PET-OMat-S (machine-learned potential) run on CrMnB4 (chromium manganese boride) (Pmmm, #47) (remark: not the ground state) finished: VRH shear modulus G = 166.1 GPa, VRH-averaged elastic modulus E = 407.3 GPa, frequency of the highest optical mode at Γ in the computed cell = 896.4 cm^-1
rigid-ion Morse (force field) run on low cristobalite (SiO2) finished: VRH shear modulus G = 38.93 GPa, VRH-averaged elastic modulus E = 66.27 GPa, c11 = 61.06 GPa, c12 = 8.70 GPa, c13 = -5.03 GPa, c33 = 40.62 GPa; vs measured: shear modulus 39.1 GPa (α-cristobalite, 298 K, isotropic average), Young's modulus 65 GPa (low cristobalite, 296 K), C11 59.4 GPa (Brillouin scattering), C12 3.8 GPa (Brillouin scattering), C13 -4.4 GPa (single crystal, Brillouin scattering), C33 42.4 GPa (Brillouin scattering)
r²SCAN run on Al2NP (P-4m2, #115) finished: VRH shear modulus G = 73.59 GPa, VRH-averaged elastic modulus E = 185.7 GPa, c11 = 239.0 GPa, c12 = 55.01 GPa, c13 = 101.2 GPa, c33 = 176.0 GPa
PET-OMAD-S+D3(BJ) (machine-learned potential) run on In3GaSe4 (indium gallium selenide) (P3m1, #156) finished: VRH shear modulus G = 14.98 GPa, VRH-averaged elastic modulus E = 39.47 GPa, c11 = 71.99 GPa, c12 = 28.39 GPa, c13 = 17.72 GPa, c33 = 57.22 GPa
PET-MAD-S 1.6+D3(BJ) (machine-learned potential) run on GeSSe (P3m1, #156) finished: VRH shear modulus G = 20.32 GPa, VRH-averaged elastic modulus E = 51.95 GPa, c11 = 128.1 GPa, c12 = 54.39 GPa, c13 = 11.81 GPa, c33 = 33.16 GPa
MACE-MPA-0 (machine-learned potential) run on HfZrGe2O8 (I-4, #82) finished: VRH shear modulus G = 90.44 GPa, VRH-averaged elastic modulus E = 237.3 GPa, c11 = 388.7 GPa, c12 = 148.1 GPa, c13 = 135.1 GPa, c33 = 297.2 GPa
PET-MAD-S 1.6 (machine-learned potential) run on InGa2Al2As5 (indium gallium aluminum arsenide) (R3m, #160) finished: VRH shear modulus G = 36.54 GPa, VRH-averaged elastic modulus E = 91.96 GPa, c11 = 117.7 GPa, c12 = 38.78 GPa, c13 = 31.38 GPa, c33 = 132.2 GPa
GGA-PBE run on fluorite CaF2 finished: VRH shear modulus G = 38.20 GPa, VRH-averaged elastic modulus E = 98.49 GPa, c11 = 154.5 GPa, c12 = 39.46 GPa, c44 = 28.88 GPa; vs measured: shear modulus 42.4 GPa (fluorite, 298 K, isotropic average), Young's modulus 108 GPa (cubic, polycrystal, 293 K), C11 163.57 GPa (single crystal), C12 43.98 GPa (single crystal, 298 K), C44 33.92 GPa (single crystal)
PET-OMAD-S (machine-learned potential) run on Ge3As4 (P6_3/m, #176) finished: VRH shear modulus G = 16.53 GPa, VRH-averaged elastic modulus E = 43.19 GPa, c11 = 53.91 GPa, c12 = 26.84 GPa, c13 = 27.17 GPa, c33 = 66.58 GPa
GGA-PBEsol run on Hf3N4 (hafnium nitride) (I-43d, #220) finished: VRH shear modulus G = 22.77 GPa, VRH-averaged elastic modulus E = 64.69 GPa, c11 = 145.3 GPa, c12 = 131.2 GPa, c44 = 47.23 GPa
PET-MAD-S 1.6 (machine-learned potential) run on W2MoTi3Si3 (tungsten molybdenum titanium silicide) (I4mm, #107) finished: VRH shear modulus G = 69.16 GPa, VRH-averaged elastic modulus E = 181.3 GPa, c11 = 258.0 GPa, c12 = 117.7 GPa, c13 = 111.7 GPa, c33 = 239.4 GPa
PET-OMat-S (machine-learned potential) run on VPtTe4 (vanadium platinum telluride) (P-3m1, #164) finished: VRH shear modulus G = 12.29 GPa, VRH-averaged elastic modulus E = 33.00 GPa, c11 = 78.81 GPa, c12 = 46.65 GPa, c13 = 29.59 GPa, c33 = 26.34 GPa
SevenNet-l3i5 (machine-learned potential) run on RuCo (Pm) finished: VRH shear modulus G = 76.90 GPa, VRH-averaged elastic modulus E = 206.7 GPa
PET-OMat-S (machine-learned potential) run on Re2MoO9 (rhenium molybdenum oxide) (Cmmm, #65) finished: VRH shear modulus G = 103.0 GPa, VRH-averaged elastic modulus E = 248.0 GPa
SevenNet-l3i5 (machine-learned potential) run on AgPdMn2As2 (silver palladium manganese arsenide) (P-4m2, #115) (remark: not the ground state) finished: VRH shear modulus G = 11.61 GPa, VRH-averaged elastic modulus E = 33.37 GPa, c11 = 117.3 GPa, c12 = 114.5 GPa, c13 = 59.32 GPa, c33 = 113.4 GPa
Stillinger-Weber (force field) run on Hg5S2Se2Te (I-4m2, #119) finished: VRH shear modulus G = 18.29 GPa, VRH-averaged elastic modulus E = 49.31 GPa, c11 = 76.96 GPa, c12 = 37.41 GPa, c13 = 46.07 GPa, c33 = 74.38 GPa
SevenNet-0 (machine-learned potential) run on NaAg4As2 (sodium silver arsenide) (R-3m, #166) finished: VRH shear modulus G = 8.34 GPa, VRH-averaged elastic modulus E = 23.32 GPa, c11 = 80.51 GPa, c12 = 63.98 GPa, c13 = 21.10 GPa, c33 = 33.94 GPa
EAM (force field) run on Fe6Co5Pt (Pmmm) finished: VRH shear modulus G = 73.83 GPa, VRH-averaged elastic modulus E = 197.6 GPa, Poisson's ratio from the Hill-averaged bulk and shear moduli = 0.339, polycrystalline longitudinal sound velocity = 5.499 km s⁻¹, isotropic aggregate V_S = 2.717 km s⁻¹, Debye temperature from elastic constants = 403.3 K
MACE-MPA-0 (machine-learned potential) run on Co2NI (P3m1, #156) finished: VRH shear modulus G = 18.44 GPa, VRH-averaged elastic modulus E = 49.32 GPa, c11 = 87.22 GPa, c12 = 60.09 GPa, c13 = 26.57 GPa, c33 = 69.05 GPa
MACE-MPA-0 (machine-learned potential) run on Mn2SnTiO6 (manganese tin titanium oxide) (R3, #146) finished: VRH shear modulus G = 64.53 GPa, VRH-averaged elastic modulus E = 171.0 GPa, c11 = 279.9 GPa, c12 = 143.2 GPa, c13 = 107.9 GPa, c33 = 213.4 GPa
PET-MAD-S 1.6 (machine-learned potential) run on Hf3MoN4 (hafnium molybdenum nitride) (Cmmm, #65) finished: VRH shear modulus G = 101.3 GPa, VRH-averaged elastic modulus E = 267.2 GPa, Poisson's ratio from the Hill-averaged bulk and shear moduli = 0.318, polycrystalline longitudinal sound velocity = 5.469 km s⁻¹, isotropic aggregate V_S = 2.824 km s⁻¹, Debye temperature from elastic constants = 420.4 K
PBE+D3(BJ) run on Janus PtSSe finished: VRH shear modulus G = 47.88 GPa, VRH-averaged elastic modulus E = 116.5 GPa, c11 = 211.3 GPa, c12 = 63.79 GPa, c13 = 39.25 GPa, c33 = 54.19 GPa
PET-OMat-S (machine-learned potential) run on Cs2TlNiF6 (cesium thallium nickel fluoride) (Fm-3m, #225) finished: VRH shear modulus G = 22.69 GPa, VRH-averaged elastic modulus E = 58.75 GPa, c11 = 86.44 GPa, c12 = 28.29 GPa, c44 = 19.20 GPa, Poisson's ratio from the Hill-averaged bulk and shear moduli = 0.295
MACE-MPA-0 (machine-learned potential) run on Fe2PtMn9 intermetallic (P4/mmm, #123) finished: VRH shear modulus G = 83.17 GPa, VRH-averaged elastic modulus E = 204.4 GPa, c11 = 204.0 GPa, c12 = 59.72 GPa, c13 = 108.2 GPa, c33 = 170.3 GPa
DFT-LDA run on wurtzite InP (P63mc) finished: VRH shear modulus G = 33.44 GPa, VRH-averaged elastic modulus E = 86.79 GPa, c11 = 120.0 GPa, c12 = 52.90 GPa, c13 = 39.79 GPa; vs measured: InP (F-43m): shear modulus 33 GPa, Young's modulus 89 GPa
SevenNet-l3i5 (machine-learned potential) run on SrFI (P6_3/mmc, #194) finished: VRH shear modulus G = 18.33 GPa, VRH-averaged elastic modulus E = 46.99 GPa, c11 = 76.36 GPa, c12 = 34.88 GPa, c13 = 16.68 GPa, c33 = 48.37 GPa
GGA-PBE run on GaY3N4 (P-43m) finished: VRH shear modulus G = 33.31 GPa, VRH-averaged elastic modulus E = 91.22 GPa, c11 = 141.3 GPa, c12 = 103.6 GPa, c44 = 48.71 GPa
SevenNet-0 (machine-learned potential) run on ScN (Fm-3m), on the lattice of TiN finished: VRH shear modulus G = 135.4 GPa, VRH-averaged elastic modulus E = 368.9 GPa, c11 = 774.5 GPa, c12 = 280.1 GPa, c44 = 88.42 GPa, Poisson's ratio from the Hill-averaged bulk and shear moduli = 0.362
PET-OMat-S+D3(BJ) (machine-learned potential) run on MnHg2S3 (manganese mercury sulfide) (I-4m2, #119) finished: VRH shear modulus G = 11.69 GPa, VRH-averaged elastic modulus E = 32.84 GPa
optB88-vdW run on HfO2 (P42/nmc) finished: VRH shear modulus G = 40.98 GPa, VRH-averaged elastic modulus E = 114.5 GPa, c11 = 366.4 GPa, c12 = 232.3 GPa, c13 = 61.69 GPa; vs measured: HfO2 (P21/c): shear modulus 109.2 GPa (powder, sonic resonance at room temperature); HfO2 (monoclinic, P21/c): Young's modulus 240 GPa (298 K)
PET-OMat-S (machine-learned potential) run on Pb2AlNbO6 (P4/mmm) finished: VRH shear modulus G = 94.87 GPa, VRH-averaged elastic modulus E = 239.6 GPa, c11 = 305.0 GPa, c12 = 103.7 GPa, c13 = 110.3 GPa, c33 = 258.6 GPa
GGA-PBE run on InGaAs2 (P-4m2), on the lattice of InGaP2 finished: VRH shear modulus G = 31.83 GPa, VRH-averaged elastic modulus E = 85.66 GPa, c11 = 143.5 GPa, c12 = 53.62 GPa, c13 = 78.79 GPa